* potassium tantalate (Pm3̄m): PET-MAD-S 1.6 (machine-learned potential) V/N 13 Å³ per atom [experiment: volume 12.69 Å³/atom (298 K, diffraction)]
* HfTaB₂ (Amm2): optB88-vdW V/N 12 Å³ per atom
* silicon carbide (Imm2), at 2 GPa: WC V/N 11 Å³ per atom [experiment: SiC (24-layer polytype, R3m) at ambient pressure: volume 10.37 Å³/atom (diffraction)]
* Al4P2AsSb (Amm2), -1.5% biaxial strain in the (001) plane: LDA V/N 22 Å³ per atom